DFT results

Formula & Space group & Case & expt. & Method & Remark & Result \\
\hline
monoclinic Ge3Pt4Si & Pm & biaxial ε_∥ = -2.4%, (001) plane & - & DFT (PBE) & - & unit-cell parameter a 5.404 Å; unit-cell edge length b 3.685 Å; lattice parameter c 7.387 Å; D_calc 11.69 g/cm3; ⟨d_NN⟩ 2.454 Å; d_min(Si–first shell) 2.377 Å \\
Sc4In3YN8 & Pm & +0.8% biaxial strain in the (001) plane & - & DFT (r2SCAN) & - & unit-cell parameter a 5.719 Å; unit-cell edge length b 3.305 Å; lattice parameter c 10.73 Å; D_calc 6.031 g/cm3; ⟨d_NN⟩ 2.287 Å; d_min(In–first shell) 2.282 Å \\
orthorhombic CdSSeZn & Pmc2_1 & +1.2% uniaxial deformation along [010] & - & DFT (PBEsol) & doubtful & orientationally averaged electronic relative permittivity ε_r,∞ 6.974; static refractive index n(0) averaged over directions 2.641 \\
PtSe4Sn & - & nanosheet, uniaxial ΔL/L_0 = -1.2% along the in-plane direction orthogonal to a shortest lattice vector & - & DFT (PBE) & - & strain energy 1.208 meV atom⁻¹; uniaxial stress (tension positive) -0.766 N/m \\
monoclinic H2MnO2 & C2/m & - & H2MnO2 (P-3m1): volume 8.20 Å³/atom (300 K, diffraction) & r2SCAN+rVV10 & - & V/N 8.7 Å³/atom \\
NbW3Se6Te2 & Pm & +0.8% uniaxial strain along [010] & - & PBE+D3(BJ) & doubtful & DOS within ~0.4 eV of E_F 0.278 states/eV per atom \\
wolframite-type ScNbO4 & P2/c & - & - & DFT (r2SCAN) & - & unit-cell parameter a 4.828 Å; unit-cell edge length b 5.695 Å; lattice parameter c 5.101 Å; D_calc 4.781 g/cm3; ⟨d_NN⟩ 1.944 Å; conventional unit cell angle β 91.13 ° \\
monoclinic Ge3Ni2Pt2Si & Pm & +1.2% uniaxial deformation along [010] & - & DFT (PBE) & - & unit-cell parameter a 5.504 Å; unit-cell edge length b 3.657 Å; lattice parameter c 6.006 Å; D_calc 10.35 g/cm3; ⟨d_NN⟩ 2.421 Å; d_min(Si–first shell) 2.342 Å \\
tetragonal Al2LaO6Y & P4/mmm & shear strain of +2.25% between the [110] and [001] directions & - & DFT (PBE) & doubtful & m_h* (harmonic average over directions) 0.857 m0 \\
cubic Pt (platinum) & Fm-3m & - & C11 346.7 GPa (fcc, 298 K), C12 250.7 GPa (single crystal, 300 K), C44 76 GPa (fcc) & GFN1-xTB (tight binding) & - & C11 198.4 GPa; C12 191.2 GPa; C44 -24.17 GPa \\
TiSi2O6 & C2 & - & - & HSEsol & - & calculated band-gap energy 6.07 eV \\
fluorite-type PtAl2 & Fm-3m & +2% biaxial strain in the (001) plane & - & DFT (PBEsol) & without LO-TO splitting & highest-frequency Γ mode without LO–TO splitting 315 1/cm \\